{"compound": "In2CS", "space_group": "R3m, #160", "method": "GGA-PBEsol", "a [Å]": 3.788, "lattice parameter c [Å]": 19.78}
{"compound": "CsCl-type CsI", "space_group": "Pm-3m", "system": "(110) surface, 15.9 Å film", "method": "GGA-PBEsol", "electron affinity (EA) [eV]": 1.50, "observed": "CsI (Pm-3m): electron affinity 0.1 eV"}
{"compound": "ReBiO4", "space_group": "Cmcm, #63", "system": "neutral C interstitial, 24-atom supercell", "method": "LDA", "largest host-atom relaxation distance [Å]": 1.343}
{"compound": "Cu3Au-type PtNi3", "system": "(111) surface, thickness t = 10.6 Å", "method": "LDA", "workfunction [eV]": 5.58}
{"compound": "AgLiCl2", "space_group": "R-3m, #166", "system": "(10-10) surface, thickness t = 6.5 Å", "method": "r²SCAN", "ionization potential (IP) [eV]": 6.14}
{"compound": "zircon (ZrSiO4)", "system": "(110) surface, thickness t = 4.7 Å", "method": "GGA-PBEsol", "electron affinity (EA) [eV]": 3.85}
{"compound": "tin diselenide", "space_group": "P6222, #180", "method": "GGA-PBE", "cell volume per atom [Å^3/atom]": 43.0, "observed": "SnSe2 (P-3m1): volume 25.74 Å³/atom (diffraction)"}
{"compound": "Ni2GeSi", "space_group": "Pmc21, #26", "method": "PET-OMat-S (machine-learned potential)", "remark": "without LO-TO splitting", "highest Γ-point phonon frequency [cm-1]": 362}
{"compound": "AlCu", "space_group": "P4/mmm, #123", "method": "revPBE", "DOS within ~0.4 eV of EF [states/eV per atom]": 0.296}
{"compound": "CoIr3Ga12", "space_group": "Amm2, #38", "method": "GGA-PBEsol", "cell volume per atom [Å^3/atom]": 16.9}
{"compound": "CuZnS2", "space_group": "P3m1", "system": "P substituting for S (next to 1 Cu and 3 Zn), under +2% of biaxial strain in the (0001) plane, 5.56% P", "method": "GGA-PBEsol", "DOS within ~0.4 eV of EF [states/eV per atom]": 0.555}
{"compound": "ZrSnN2Cl2", "space_group": "C2/m, #12", "system": "free-standing 2D crystal, 2-layer", "method": "GGA-PBE", "calculated direct band gap [eV]": 1.605}
{"compound": "Cu2HgBr4", "space_group": "I-42m, #121", "system": "Cd incorporated on the Hg sublattice, 1-in-5 replacement", "method": "r²SCAN", "a [Å]": 5.659, "lattice parameter c [Å]": 12.01, "average of the 4 shortest interatomic distances from the doping site [Å]": 2.637, "relative change in volume per atom [%]": -0.348}
{"compound": "L12 Pd3Fe", "system": "(111) surface, thickness t = 11.0 Å", "method": "GGA-PBEsol", "remark": "doubtful", "DOS within ~0.2 eV of EF [states/eV per atom]": 1.009, "spin polarization near the Fermi level [%]": -40.11}
{"compound": "Ti3NbN4", "space_group": "R-3m", "method": "LDA", "a [Å]": 2.975, "lattice parameter c [Å]": 29.49}
{"compound": "PtZnAl4", "space_group": "I422, #97", "method": "GGA-PBE", "DOS within ~0.2 eV of EF [states/eV per atom]": 0.349}
{"compound": "PtSeTe", "space_group": "P3m1, #156", "system": "(11-20) surface, thickness t = 3.9 Å", "method": "GGA-PBE", "ionization potential (IP) [eV]": 4.70}
{"compound": "Ag2F", "space_group": "P-3m1", "system": "(10-10) surface, 7.5 Å film", "method": "GGA-PBE", "remark": "doubtful: it includes the strain energy of another functional's geometry", "surface energy σ [J m-2]": 0.53}
{"compound": "cobalt(II) selenide", "space_group": "P63/mmc, #194", "system": "(11-20) surface, thickness t = 5.3 Å", "method": "GGA-PBEsol", "workfunction [eV]": 4.95}
{"compound": "CdHgTe2", "space_group": "R3m, #160", "method": "r²SCAN", "cell volume per atom [Å^3/atom]": 35.4}
{"compound": "β-silicon nitride", "method": "SevenNet-0 (machine-learned potential)", "enthalpy of formation [eV/atom]": -1.15, "observed": "formation enthalpy -828 kJ/mol (powder, 298.15 K, fluorine combustion calorimetry)"}
{"compound": "MoReS2Te2", "space_group": "Imm2, #44", "system": "(110) surface, thickness t = 5.0 Å", "method": "GGA-PBE", "DOS within ~0.2 eV of EF [states/eV per atom]": 0.479}
{"compound": "boron phosphide", "system": "thin (110)-oriented layer, approx. thickness 8 Å, As instead of the outermost P", "method": "HSE06@PBE", "calculated band gap Eg [eV]": 1.20}
{"compound": "ScAlCS", "space_group": "Pmm2, #25", "system": "neutral S monovacancy, relative to the pure elements, supercell of 32 atoms", "method": "PET-OMat-S (machine-learned potential)", "E_f [eV]": 3.68}
{"compound": "GaAl2P3", "space_group": "P3m1, #156", "system": "(11-20) surface, thickness t = 7.7 Å", "method": "GGA-PBEsol", "surface energy σ [J m-2]": 0.94}
{"compound": "BaSr3", "space_group": "Fm-3m, #225", "method": "r²SCAN", "DOS within ~0.4 eV of EF [states/eV per atom]": 1.409}
{"compound": "TaV4Mo", "space_group": "F-43m, #216", "system": "neutral Ta monovacancy, relative to the pure elements, supercell of 24 atoms", "method": "GGA-PBEsol", "E_f [eV]": 6.20}
{"compound": "TiSnS2Se2", "space_group": "P2/m, #10", "system": "Sb incorporated on the Sn sublattice, 1-in-4 replacement", "method": "PET-OMat-S (machine-learned potential)", "remark": "doubtful: it includes the strain energy of another functional's geometry", "substitution energy E_sub [eV]": 0.38}
{"compound": "zinc-blende GaSb", "space_group": "F-43m", "system": "(110) surface, 6.5 Å film", "method": "LAK", "remark": "doubtful: it includes the strain energy of another functional's geometry", "surface energy σ [J m-2]": 0.56}
{"compound": "PtPdGeSi", "space_group": "Pmn21, #31", "system": "(100) surface, thickness t = 7.2 Å", "method": "GGA-PBEsol", "surface energy σ [J m-2]": 1.53}
{"compound": "Ir3Pd", "space_group": "Pm-3m, #221", "method": "GGA-PBE", "E_VRH [GPa]": 365.9, "VRH Poisson's ratio": 0.296, "longitudinal wave velocity of the polycrystalline aggregate [km/s]": 5.021, "polycrystalline transverse sound velocity [km/s]": 2.702, "θD^el [K]": 366.9}
{"compound": "rhombohedral LAO", "space_group": "R-3c, #167", "system": "(11-20) surface, thickness t = 10.7 Å", "method": "PW91", "remark": "doubtful: it includes the strain energy of another functional's geometry", "surface energy σ [J m-2]": 1.20}